First-principles data

We ran r2SCAN on GaBP2 (P3m1) (+2% uniaxial strain along [1-100], other dimensions held) and found that its mean distance to the nearest neighbour is 2.088 Å, its shortest distance from B to its first shell of neighbours is 1.984 Å and its longest distance from B to its first shell of neighbours is 2.161 Å.

We ran PET-OMat-S (machine-learned potential) on Hg<sub>3</sub>Zn<sub>4</sub>Se<sub>7</sub> (R3, rhombohedral) and found that its volume is 26.4 Å³/atom.

When Zr4AgCu (I422) is calculated with EAM (force field), the elastic constant C11 is 109.6 GPa, the elastic constant C12 is 115.6 GPa, the elastic constant C13 is 88.59 GPa, the elastic constant C33 is 148.4 GPa and the elastic constant C44 is 35.78 GPa.

When D019 WCo<sub>3</sub> (-3% biaxial strain in the (0001) plane) is calculated with HSEsol, the calculated band gap is 0.00 eV.

When SrAl4S7 (C2/c) is calculated with r2SCAN+rVV10, the energy of formation is -1.53 eV/atom.

We ran PBEsol on Sc<sub>2</sub>ZrPd<sub>3</sub> (P4/mmm, tetragonal) and found that its energy of formation is -0.80 eV/atom.

We ran OFR2 on Ca3CuAl3Si2 (P-62m) and found that its density of states within about 0.2 eV of the Fermi level is 0.233 states/eV per atom.

When Bi2STeI2 (P3m1) is calculated with rVV10, the volume is 36.2 Å³/atom.

We ran r2SCAN on Rb5BrI4 (I4/mmm) and found that its lowest optical phonon at the zone centre (negative if imaginary) is 15.86 cm⁻¹, its mean electronic relative permittivity is 2.595, its long-wavelength refractive index (mean over directions) is 1.611 and its birefringence (extraordinary less ordinary index) is -0.002.

We ran PBEsol on Be<sub>2</sub>PN<sub>3</sub> (Cmc2<sub>1</sub>, orthorhombic) and found that its bulk modulus is 226 GPa.

When Lu<sub>2</sub>Mn<sub>3</sub>Fe (R-3m, rhombohedral) is calculated with HSE06, the net moment is 2.32 μB/atom.

We ran PBEsol on Fr<sub>6</sub>Se<sub>2</sub>IBr (P-6m2, hexagonal) and found that its energy of formation is -1.14 eV/atom.

When In<sub>2</sub>Ga<sub>3</sub>BP<sub>6</sub> (Pmm2, orthorhombic) is calculated with PET-MAD-S 1.6 (machine-learned potential), the volume is 20.3 Å³/atom.

We ran r2SCAN on AlNbO<sub>4</sub> (F-43m, cubic) and found that its volume is 23.6 Å³/atom.

When CaZrP<sub>2</sub>O<sub>8</sub> (C2/m, monoclinic) (on the lattice of SrZrP2O8) is calculated with rMS-RPBEl, the calculated band gap is 4.16 eV.

When KAlSe<sub>2</sub> (R-3m, rhombohedral) is calculated with HSE06, the calculated smallest direct gap is 3.054 eV.

We ran r2SCAN on tetragonal SiS2 (I-42d) (+2.25% shear strain between [110] and [001]) and found that its lowest optical phonon at the zone centre (negative if imaginary) is 124.1 cm⁻¹, its mean electronic relative permittivity is 4.850 and its long-wavelength refractive index (mean over directions) is 2.202.

We ran PBEsol on ZnYPd2 (P4/mmm) (remark: without LO-TO splitting) and found that its top optical phonon is 200 cm-1.

When TaWMo<sub>2</sub>S<sub>8</sub> (P3m1, trigonal) (+1.5% biaxial strain in the (0001) plane) is calculated with MVS, the density of states within about 0.4 eV of the Fermi level is 0.175 states/eV per atom.

We ran HISS on BaZnCd<sub>3</sub> (I4mm, tetragonal) and found that its density of states within about 0.2 eV of the Fermi level is 0.596 states/eV per atom.

We ran r2SCAN on Al<sub>3</sub>BP<sub>3</sub>N (Pmm2, orthorhombic) and found that its mean electron mass is 0.64 m_e.

When KYF<sub>4</sub> (P4/mmm, tetragonal) is calculated with PET-MAD-S 1.6 (machine-learned potential), the energy of formation is -4.04 eV/atom.

We ran PBEsol on BaLa<sub>2</sub>O<sub>4</sub> (Cmcm, orthorhombic) and found that its calculated band gap is 2.55 eV.

We ran PBEsol on Rb<sub>2</sub>TlPO<sub>4</sub> (Imm2, orthorhombic) (remark: without LO-TO splitting) and found that its top optical phonon is 991 cm-1.

When Ni<sub>3</sub>Cu (P4/mmm, tetragonal) is calculated with r2SCAN, the volume is 10.7 Å³/atom.

We ran r2SCAN on ZrSnO<sub>4</sub> (P2<sub>1</sub>/c, monoclinic) and found that its shear modulus (Hill average) is 95.97 GPa, its Young's modulus (Hill average) is 249.9 GPa, its Poisson's ratio (Hill average) is 0.302, its longitudinal speed of sound in a polycrystal is 7.482 km/s and its transverse speed of sound in a polycrystal is 3.985 km/s.

We ran HSE06 on Pb2Ge2STe3 (R3m) (+2.4% biaxial strain in the (0001) plane) and found that its calculated band gap is 1.17 eV.

When HfSnS<sub>4</sub> (P3m1, trigonal) (+0.75% biaxial strain in the (0001) plane) is calculated with PBEsol on HSE06 bands+SOC, the electron mobility at 300 K (mean over directions) is 27.07 cm²/(V s), the electron mobility at 300 K (in the strained plane, on average) is 39.86 cm²/(V s), the electron mobility at 300 K (normal to the strained plane) is 1.512 cm²/(V s), the hole mobility at 300 K (mean over directions) is 13.54 cm²/(V s) and the hole mobility at 300 K (in the strained plane, on average) is 8.130 cm²/(V s).

We ran MS0 on NbCu<sub>2</sub> (P6/mmm, hexagonal) (at 12 GPa) and found that its density of states within about 0.2 eV of the Fermi level is 0.287 states/eV per atom and its mean Fermi velocity is 5.697 10⁵ m/s.

We ran SCAN+rVV10 on WNi<sub>3</sub>In<sub>2</sub> (P4/mmm, tetragonal) and found that its density of states within about 0.2 eV of the Fermi level is 0.667 states/eV per atom.

When MnO<sub>2</sub> (Pnnm, orthorhombic) is calculated with AM05, the calculated band gap is 0.00 eV. In the lab, MnO2 (P42/mnm) shows a band gap of 0.26 eV (powder).

When WSTe (R3m, rhombohedral) (-1% biaxial strain in the (0001) plane) is calculated with rev-vdW-DF2, the calculated band gap is 0.36 eV.